orthorhombic AgCuSe (copper silver selenide) in Cmcm, at 15 GPa | PET-OMat-S+D3(BJ) (machine-learned potential) | average volume per atom 14.5 Å³ per atom [experiment: AgCuSe (Pmmn) at ambient pressure: volume = 17.57 Å³/atom (diffraction)]